DFT results

DFT (LDA) gives MoWNb2S8 (space group #25) a N(E) within ~0.4 eV of EF of 0.382 states/eV per atom.
LDA (VWN) predicts that NiCo2Ir (space group #156) has a N(E) within ~0.4 eV of EF of 1.284 states/eV per atom, a spin polarisation near the Fermi level of -22.80 % and a largest on-site spin moment of 1.730 μ_B.
GFN1-xTB (tight binding) predicts that the neutral point defect V_{Ge} (next to 4 Ge) in ordered Sn0.125Ge0.875 (space group #215) (32-atom supercell) has a N(E) within ~0.4 eV of EF of 0.305 states/eV per atom.
DFT-PBE predicts that the point defect N_{C} (next to 3 Si) in NbSiC2 (space group #156) (1 in every 16 substituted) has a N(E) within ~0.4 eV of EF of 0.317 states/eV per atom.
DFT-r2SCAN predicts that D022 Al3Nb has a N(E) within ~0.4 eV of EF of 0.129 states/eV per atom.
optB88-vdW gives the neutral point defect Si_{Sn} in SnSi2Ge3 (space group #156) (24-atom supercell) a N(E) within ~0.4 eV of EF of 0.075 states/eV per atom.
DFT-PBEsol gives PbSnSi4C5Ge (space group #8) a N(E) within ~0.4 eV of EF of 0.135 states/eV per atom.
DFT-PBE predicts that the point defect Si_{Al} in C11b AlCr2 (20% Si-doped) has a N(E) within ~0.4 eV of EF of 0.743 states/eV per atom.
revTPSS predicts that AlGaNAs (space group #156) (biaxially strained by -1% in the ordered crystal's own (0001) plane) has a N(E) within ~0.4 eV of EF of 0.146 states/eV per atom.
DFT (LDA) gives InMg2B6 (space group #65) a N(E) within ~0.4 eV of EF of 0.188 states/eV per atom.
DFT-r2SCAN predicts that the point defect Ag_{Au} in Zn4AuY (space group #191) (25% Ag-doped) has a N(E) within ~0.4 eV of EF of 0.385 states/eV per atom.
DFT (LDA) predicts that the neutral point defect V_{Mo} in MoNbZr2N4 (space group #25) (32-atom supercell) has a N(E) within ~0.4 eV of EF of 0.392 states/eV per atom.
DFT-PBEsol predicts that NbN (space group Fm-3m) has a N(E) within ~0.4 eV of EF of 0.543 states/eV per atom.
DFT-PBE predicts that the point defect W_{Sc} in Cd3Sc (space group #194) (1 in every 6 substituted) has a N(E) within ~0.4 eV of EF of 0.543 states/eV per atom.
DFT (LDA) predicts that Ga2PN (space group C2/m) has a N(E) within ~0.4 eV of EF of 0.071 states/eV per atom.
DFT (LDA) predicts that B2 RuAl (space group Pm-3m) has a N(E) within ~0.4 eV of EF of 0.710 states/eV per atom.
DFT-PBEsol predicts that Pd3SnCd4Li8 (space group #221) has a N(E) within ~0.4 eV of EF of 0.264 states/eV per atom and an E_mix (ref. Li2CdPd and Li2CdSn, both Fm-3m) of 11.04 meV per atom.
DFT-r2SCAN gives the neutral point defect Ge_{W} in WGeSi (space group #107) (27-atom supercell) a N(E) within ~0.4 eV of EF of 0.224 states/eV per atom.
DFT (LDA) predicts that Al2YGe2 (space group #164) has a N(E) within ~0.4 eV of EF of 0.289 states/eV per atom.
DFT (LDA) predicts that the point defect Nb_{W} in Mo2W (space group #164) (25% niobium-substituted, +1.2% equibiaxial strain in (0001) ∥ cubic {111}) has a N(E) within ~0.4 eV of EF of 0.573 states/eV per atom.
DFT-r2SCAN predicts that a neutral C-on-N antisite in ZrNbCN (space group R3m) (28-atom cell) has a N(E) within ~0.4 eV of EF of 0.301 states/eV per atom.
RPBE gives Nb2TiBa3O9 (space group #164) a N(E) within ~0.4 eV of EF of 0.242 states/eV per atom.
GFN1-xTB (tight binding) gives the neutral point defect S_{Se} in ZrWS3Se (space group #156) (24-atom supercell) (remark: doubtful: it relaxed to a cell whose proportions differ from the given one's by over 8%) a N(E) within ~0.4 eV of EF of 0.345 states/eV per atom.
vdW-DF-C09 predicts that rock salt CrTe has a N(E) within ~0.4 eV of EF of 0.445 states/eV per atom, a spin polarisation near the Fermi level of 93.68 % and a largest on-site spin moment of 4.073 μ_B. When CrTe (NiAs type, P63/mmc) is measured, the ordered moment is 2.45 μB (for Cr).
WC gives Ni6PtFe (space group #225) a N(E) within ~0.4 eV of EF of 1.143 states/eV per atom, a spin polarisation near the Fermi level of -56.03 % and a largest on-site spin moment of 2.954 μ_B.
DFT-r2SCAN gives the point defect Sb_{Mo} in CrMo2N3 (space group #187) (12.5% Sb-doped) a N(E) within ~0.4 eV of EF of 0.643 states/eV per atom.
AM05 predicts that the neutral point defect V_{La} in CuLaSb2 (space group #129) (32-atom supercell) has a N(E) within ~0.4 eV of EF of 0.364 states/eV per atom.
DFT-PBE gives the point defect N_{O} (site 2 of 4) in Ti2NbHfO8 (space group #35) (1 in every 16 substituted) a N(E) within ~0.4 eV of EF of 0.217 states/eV per atom, a spin polarisation near the Fermi level of 10.05 %, a total spin moment per cell of 0.254 μ_B and a largest on-site spin moment of 0.071 μ_B.
DFT-PBEsol predicts that the neutral point defect Co_{Mo} in ordered Mo0.5W0.5Co2 (space group #216) (24-atom supercell) has a N(E) within ~0.4 eV of EF of 1.524 states/eV per atom, a spin polarisation near the Fermi level of -19.25 %, a total spin moment per cell of 9.463 μ_B and a largest on-site spin moment of 1.228 μ_B.
DFT-PBE predicts that Al (space group #12) has a N(E) within ~0.4 eV of EF of 0.406 states/eV per atom, a direction-averaged ωp of 12.41 eV and a (ρλ)_avg over directions of 5.066 10⁻¹⁶ Ω m². Experimentally, Al (Fm-3m) has a plasma energy of 12.5 eV (298 K, intraband Drude strength, optical) and a product of resistivity and mean free path of 7.6 10⁻¹⁶ Ω m² (single crystal, by Fuchs' model, residual resistivity against thickness).
optB88-vdW predicts that a 2D sheet of Ge2PbC3 (with +1.2% equibiaxial strain applied in the sheet plane) has a N(E) within ~0.4 eV of EF of 0.168 states/eV per atom.
GFN1-xTB (tight binding) gives the neutral point defect V_{Si} in Si4Ge3C (space group #215) (32-atom supercell) a N(E) within ~0.4 eV of EF of 0.345 states/eV per atom.